First-principles data

OsO2Cl2 in I4/mmm, #139, atomically thin sheet, 3 ML / rMS-RPBEl (remark: doubtful) / D(E) averaged from about 0.2 eV below to about 0.2 eV above EF 0.918 states/eV per atom / maximum local spin moment 0.000 Bohr magnetons
Ti6SiC2 in P-6 / PBEsol / formation energy per atom -0.57 eV/atom
KRh2P2 in I4/mmm / PBEsol / D(E) averaged from about 0.2 eV below to about 0.2 eV above EF 0.297 states/eV per atom
URh2Ge2 in P4/nmm / mBEEF (remark: not the ground state) / net spin moment 0.49 μB/atom
orthorhombic PbZrO3, S replacing O (site 5 of 5), 1 out of 24 / optB86b-vdW (remark: doubtful: it includes the strain energy of another functional's geometry) / ΔE_sub 3.18 eV
Hf5Ni in P2/m, #10 / LDA / calculated bandgap energy 0.00 eV
Ga12Sn3Sb6TeS2 in Fmm2, #42 / PBEsol / mean interatomic distance between sulfur and its 4 nearest neighbouring atoms 2.489 Å
Hf2ZrTiN2 (010) in Amm2, #38, 11.2 Å thin film / HSE06 / E_vac − EF 3.56 eV
Cd4Zn4Se7Te in P3m1, #156, Ga replacing Cd (site 3 of 4), 1 out of 12 / MACE-MPA-0 (machine-learned potential) / ΔE_sub 0.10 eV
ZrSn3Se8 in P2/m, #10 / HSE06+D3(BJ) / calculated bandgap energy 0.73 eV
alpha-As2Te3 in C2/m, V substituting for Te (site 3 of 3), 1 in 18 / HSE06+D3(BJ) (remark: doubtful) / calculated largest gap near EF 0.412 eV [observed: undoped As2Te3 (C2/m): band gap 0.43 eV]
Y3Pd12Bi in P4/mmm, #123, neutral vacant Pd site (site 5 of 5), pure-element reservoirs, 32-atom supercell / r2SCAN+SOC / ΔEf 1.16 eV
Zn2SnSiAs4 in I-42m / PET-OMat-S (machine-learned potential) / lowest zone-center optical phonon frequency (negative if imaginary) 64.71 cm⁻¹
Nb2Pt3 (001) in Immm, #71, 21.2 Å thin film / r2SCAN+SOC / E_vac − EF 5.23 eV
hcp Ag, Mo on a lattice site, 1 out of 36 / TM (remark: doubtful: it includes the strain energy of another functional's geometry) / ΔE_sub 2.94 eV
Rb3ZnH5 in I4/mcm, #140 / r2SCAN / unit-cell edge length a 7.833 Å / c lattice constant 11.62 Å
DyRuAsO in P4/nmm, #129 / PBEsol+DMFT / maximum dynamically screened moment of a d shell in the paramagnetic state 0.037 Bohr magnetons / largest instantaneous d-shell moment m_inst 1.476 Bohr magnetons / mass enhancement factor 1.153
SrCaHgP2 (100) in Cmc21, #36, 8.5 Å thin film / r2SCAN / valence band maximum below the vacuum level 4.02 eV
4H-Ge, Li on a lattice site (site 2 of 2), 3.12% Li doping / HSE06 / calculated HOMO-LUMO energy gap ΔEHL 0.000 eV
HgSbP in P3m1, (11-20) surface, 9.6 Å film / HSE06 / electron affinity (EA) 4.03 eV
Ta4Rh (110) in I4/m, #87, 5.0 Å thin film / MS1 (remark: doubtful: it includes the strain energy of another functional's geometry) / surface formation energy 3.41 J/m²
BaPd2Al9 in P6/mmm, #191, neutral vacant Pd site, pure-element reservoirs, 24-atom supercell / r2SCAN / ΔEf 2.11 eV
CaAu7 in Fm-3m, #225, neutral Au interstitial, supercell of 32 atoms / r2SCAN / D(E) averaged from about 0.4 eV below to about 0.4 eV above EF 0.278 states/eV per atom
Sc4TiN5 in I4/mmm, (110) surface, 8.8 Å film / HSE06 (remark: doubtful: it includes the strain energy of another functional's geometry) / surface formation energy 1.25 J/m²